Debye temperature, by material and method

rock-salt YS. Calculations give 391.5 K with LDA, 366.1 K with HSE06, 357 K with PBE0, 349 K with PBE+D3, 380.8 K with r2SCAN, 378.2 K with PBEsol, 328 K with BLYP and 378 K with r2SCANh. Experiment gives 387 K (NaCl structure, from elastic constants), 358 K (single crystal, calorimetric, low-temperature specific heat) and 370 K (from elastic constants, calculated from measured sound velocities, sound velocity).

perovskite CaRhO3 (Pnma). Calculations give 546 K with r2SCAN. Experiment gives 530 K (from the heat capacity).

YAG (Y3Al5O12) (Ia-3d). Calculations give 741 K with B3LYP, 745 K with PBE0, 738 K with LDA, 711 K with PBE, 720 K with revPBE+D3, 717 K with BEEF-vdW, 753 K with HSEsol and 721 K with PBEsol. Measurements give 754 K (cubic, single crystal), 741 K (garnet, single crystal, from elastic constants, from measured elastic constants, Brillouin scattering) and 750 K (single crystal).

alpha-Bi2O3 (P21/c). Calculations give 247 K with LDA, 253 K with HSE06+D3, 219 K with PBE, 230 K with r2SCAN, 233 K with revTPSS, 238 K with PBEsol, 224 K with PBE0 and 246 K with SCAN. Measurements give 316 K (α).

RhSn4 (P3121). Calculations give 256 K with r2SCAN. Measurements give 270 K (single crystal, calorimetric, low-temperature specific heat).

rock-salt TaC (Fm-3m). Calculations give 589.7 K with PBEsol, 591.7 K with r2SCAN, 463.9 K with PET-MAD-S 1.6 (machine-learned potential), 598.4 K with LDA, 571.9 K with MACE-MPA-0 (machine-learned potential), 607.5 K with HSE06, 580.1 K with PBE and 523.2 K with PET-OMat-S (machine-learned potential). Experiment gives 489 K (calorimetric, computed per mole of metal atoms only, low-temperature specific heat).

diopside (CaMgSi2O6). Calculations give 704 K with r2SCAN and 699 K with r2SCAN, from the elastic constants. In the lab it is 662 K (298 K, from elastic constants) and 668 K (single crystal, from elastic constants, mean sound speed from measured single-crystal elastic constants).

orthorhombic Cu2GeSe3 (Imm2). Calculations give 247.6 K with PET-OMAD-S (machine-learned potential), 271 K with r2SCAN and 264.8 K with PBEsol. Experiment gives 168 K and 170 K.

zinc-blende GaP (F-43m). Calculations give 445.7 K with LDA, 455 K with HSEsol, 434.1 K with PBEsol, 452 K with HSE06, 455.8 K with r2SCAN+D4, 450 K with r2SCAN, 454 K with PBE0 and 427.9 K with PBE. In the lab it is 456 K (zincblende), 446 K (sphalerite), 460 K (cubic) and 450 K (zincblende).

NaCl-type ErSb. Calculations give 247 K with r2SCAN+rVV10. Experiment gives 237 K.

LuNi2B2C (I4/mmm). Calculations give 433 K with B3LYP, 450 K with PBE0, 472 K with r2SCAN+D4, 455 K with PBEsol, 442 K with optB88-vdW, 454 K with HSE06, 439 K with rVV10 and 469 K with r2SCAN. Experiment gives 409 K (single crystal, 77 K, from elastic constants, from ultrasonic single-crystal elastic constants).

perovskite KZnF3. Calculations give 401.9 K with PET-OMat-S (machine-learned potential), 423.6 K with PBEsol, 406.2 K with PBE, 420.9 K with PET-OMAD-S (machine-learned potential), 441 K with r2SCAN, 420.5 K with WC and 444.2 K with LDA. Measurements give 437.3 K (cubic perovskite, 295 K, from elastic constants, from Hill-average sound velocities, ultrasonic pulse).